| compound | space group | system | theory | remark | result | experimental value |
|---|---|---|---|---|---|---|
| InGa2Al3Sb6 | C2 | (100) surface, 20.0 Å film | PET-OMAD-S+D3(BJ) (machine-learned potential) | - | surface formation energy 0.8 J/m^2 | - |
| ZnGeSb2 | P-4m2 | - | vdW-DF-cx | - | DOS near EF (about ±0.2 eV) 0.416 states/eV per atom | - |
| tetragonal PbWO4 | - | - | DFT (LDA) | - | volume 14 Å³/atom | volume = 14.99 Å³/atom (290 K, diffraction) |
| BiSbTe3 | - | neutral Te-on-Bi antisite in a sheet, 35-atom cell | DFT-PBE | - | distance between the outermost atomic planes 7.509 Å; average outward breathing displacement of the defect's nearest neighbours -0.077 Å; maximum host-atom displacement 0.128 Å | - |
| BiSb3S6 | Cm | - | PET-OMAD-S+D3(BJ) (machine-learned potential) | doubtful: it relaxed to a cell whose proportions differ from the given one's by over 8% | volume 22 Å³/atom | - |
| ordered In0.5Al0.5P0.5As0.5 | R3m, no. 160 | - | PBE+rVV10L | doubtful: it includes the strain energy of another functional's geometry | formation enthalpy -0.3 eV per atom | - |
| bcc Fe(110) | - | film thickness 13.8 Å | DFT-PBEsol | - | surface formation energy 2.9 J/m^2 | Fe (Im-3m): mean surface energy = 2.1 J/m² (generally measured just below the melting point) |
| Ni2In-type Zr2Al(11-20) | - | film thickness 9.7 Å | DFT-PBEsol | - | work function Φ 4.1 eV | - |
| LuTlSe2 | R-3m, no. 166 | neutral interstitial O, vs. pure elements, 28 atoms/cell | optB88-vdW | doubtful: it includes the strain energy of another functional's geometry | energy of formation -1.1 eV | - |
| La2HfTiO7 | Imma, no. 74 | - | MACE-MPA-0 (machine-learned potential) | - | volume 14 Å³/atom | - |
| In2CN(11-20) | R-3m, no. 166 | film thickness 5.0 Å | DFT-PBE | - | work function Φ 4.4 eV | - |
| K2Se3 | Cc | Sb substituting for Se (5-fold site), 1 in 18 | PBE0@PBE | - | theoretical largest energy gap near the Fermi level 1.363 eV; theoretical E_gap (HOMO-LUMO) 1.363 eV; total magnetic moment per cell 1 Bohr magnetons; maximum spin magnetic moment on a single atom 0.182 Bohr magnetons | - |
| WMoS3Se | Cm | sheet, 1 layer | HSE06@PBE | - | theoretical min. direct gap 2.150 eV | - |
| MgFeF4 | Cmmm, no. 65 | - | PET-OMat-S (machine-learned potential) | - | GH 38.62 GPa; Hill Young's modulus EH 101.6 GPa | - |
| ordered Cs2Zn0.5Hg0.5Cl4 | Pm, no. 6 | - | DFT-r2SCAN | doubtful: it includes the strain energy of another functional's geometry | energy of mixing ΔE_mix (reference states: Cs2HgCl4 and Cs2ZnCl4, both in space group P21) 0.553 meV/atom | - |
| GaAlO3(10-11) | R-3, no. 148 | film thickness 4.0 Å | SevenNet-l3i5 (machine-learned potential) | - | surface formation energy 1.1 J/m^2 | - |